Simulation summary

With PET-MAD-S 1.6+D3(BJ) (machine-learned potential), we obtain for rhombohedral Bi2Se3 in R-3m an incompressibility of 34 GPa. Measurements on Bi2Se3 (R-3m) find a bulk modulus of 53 GPa (rhombohedral tetradymite, 300 K, high-pressure powder XRD).
With PBE, we obtain for ScInSiGeO$_7$ in #1 an incompressibility of 138 GPa.